sulvanite (Cu₃VS₄) | r2SCAN+D3 (remark: the highest of several) | wavenumber of the LO mode at the zone centre: 461 cm^-1
SrHI₃O₉ [#14] | r2SCAN0 | computed minimum direct band gap: 5.83 eV
La₂O₂Te [#139] | rVV10 | ΔE_f: -3.1 eV/atom
CsCl-type ScIr | r2SCAN, corrected for spin-orbit coupling | ΔE_f: -1.1 eV/atom [observed: formation enthalpy -180 kJ/mol (give or take 0.031, by direct synthesis calorimetry)]
Bi₂ZnB₂O₇ [#32] | optB86b-vdW | cell parameter a: 10.849 Å | b: 10.980 Å | unit-cell parameter c: 4.923 Å [observed: a = 10.823, b = 11.016, c = 4.884 Å (293 K, diffraction, on the paper's own axes)]
TaPt₃ [#11] | revTPSS | atomic volume: 15 Å³/atom [observed: volume 15.35 Å³/atom (diffraction)]
marcasite-type OsP2 [Pnnm], on the r2SCAN structure | QSGW with the vertex | computed minimum direct band gap: 1.64 eV
Ba2B6O9(OH)4 [P21] | HSE06+D3 | cell parameter a: 6.781 Å | b: 8.660 Å | unit-cell parameter c: 8.402 Å | lattice angle β: 100.73 deg
Ba₆SbB₃S₁₂ [#14], on the r2SCAN+rVV10 structure | G₀W₀@r2SCAN | computed VBM–CBM gap: 4.0 eV
sanmartinite (ZnWO₄) | r²SCAN | C33: 302 GPa | C44: 67.2 GPa | C66: 27.6 GPa
AlB2-type MnB₂ | PBE+D3 | cell parameter a: 2.979 Å | unit-cell parameter c: 2.905 Å [observed: a = 3.009, c = 3.037 Å (hexagonal)]
TlBiS₂ [#166] | PBEsol | atomic volume: 26 Å³/atom [observed: volume 26.59 Å³/atom (295 K, diffraction)]
K₂EuGeSe₅ [#14] | PBEsol | atomic volume: 28 Å³/atom [observed: volume 29.22 Å³/atom (167 K, diffraction)]
ScAu₂ [#139] | HSEsol | atomic volume: 18 Å³/atom
barite-type PbSO₄ | B3LYP | electronic part of the relative permittivity (ε_el): 3.20
Pb₂MnO₄ [#114] | vdW-DF3-opt2 | ΔE_f: -1.5 eV/atom
LaPd₂As₂ [#139] | r²SCAN | cell parameter a: 4.336 Å | unit-cell parameter c: 10.401 Å
β-PbF₂ | r2SCANh | cell parameter a: 5.913 Å [observed: a = 5.94 Å]
mullite-type Bi₂Ga₄O₉ | revPBE | modulus of elasticity in shear (isotropic): 47.1 GPa | effective isotropic Young modulus Y: 118 GPa | isotropic transverse contraction ratio: 0.253 | C11: 117 GPa | C12: 55.5 GPa | C13: 43.0 GPa
HoFeO₃ [#62] | r2SCAN+D3 | ΔE_f: -2.9 eV/atom [observed: formation enthalpy -1364 kJ/mol (298.15 K, solid-state electrochemical cells and DSC)]
rock salt PbS | HSEsol | zone-center TO phonon frequency: 58.7 cm^-1 [observed: zone-centre TO phonon 67 cm⁻¹ (NaCl type, 77 K)]
K2Hg3Sn2S8 [Aea2] | PBEsol | atomic volume: 27 Å³/atom [observed: volume 27.20 Å³/atom (293 K, diffraction)]
trirutile-type NiTa₂O₆ | revPBE | cell parameter a: 4.816 Å | unit-cell parameter c: 9.150 Å [observed: a = 4.71, c = 9.12 Å (tetragonal, FeTa2O6 type)]
HfAg [P4/nmm] | BEEF-vdW | atomic volume: 20 Å³/atom
cubic CsSnCl₃ | rVV10 | atomic volume: 35 Å³/atom [observed: volume 33.35 Å³/atom (diffraction)]
Sr₃Ga₃TaSi₂O₁₄ [#150] | r2SCAN, corrected for spin-orbit coupling | ΔE_f: -2.9 eV/atom
chalcopyrite ZnSnP₂ | r2SCAN+D3 | K_0: 76 GPa [observed: bulk modulus 69.4 GPa (chalcopyrite, 298 K)]
åkermanite (Ca₂MgSi₂O₇) | HSEsol | computed VBM–CBM gap: 6.2 eV [observed: optical gap 7.0 eV (roughly, between 10 K and room temperature, from the excitation spectra of Eu²⁺)]
CaB₆ [#221] | r2SCANh | modulus of elasticity in shear (isotropic): 94.0 GPa | effective isotropic Young modulus Y: 235 GPa | isotropic transverse contraction ratio: 0.250 | C11: 461 GPa | C12: 4.6 GPa | C13: 4.6 GPa [observed: Young's modulus 451 GPa (298 K)]
Tl [P63/mmc] | vdW-DF2 | modulus of elasticity in shear (isotropic): 4.00 GPa | effective isotropic Young modulus Y: 11.2 GPa | isotropic transverse contraction ratio: 0.405 | C11: 23.5 GPa | C12: 18.5 GPa | C13: 15.7 GPa [observed: shear modulus 5.3 GPa (single crystal, Hill average of measured single-crystal constants), Young's modulus 7.94 GPa (293 K, annealed), Poisson's ratio 0.45 (polycrystal, 295 K), C11 40.8 GPa (single crystal, 300 K, ultrasonic pulse-echo), C12 36.6 GPa (α-Tl, hcp), C13 29.9 GPa (α-Tl, hcp)]
α-WB | PBE | K_0: 343 GPa [observed: bulk modulus 381 GPa (powder, radial X-ray diffraction in a diamond anvil cell to 36 GPa)]
Li₂SiO₃ [#36] | vdW-DF2 | cell parameter a: 9.459 Å | b: 5.437 Å | unit-cell parameter c: 4.778 Å [observed: a = 9.394, b = 5.404, c = 4.649 Å (298 K, diffraction, on the paper's own axes)]